[r²SCAN] tetragonal BeNi₃ (space group P4/mmm), without spin polarization: volume = 9.5 Å³ per atom
[r2SCANh] monoclinic Mo₂ZrO₈ (space group C2/c): volume = 13.0 Å³ per atom [experiment: volume 13.00 Å³/atom (diffraction)]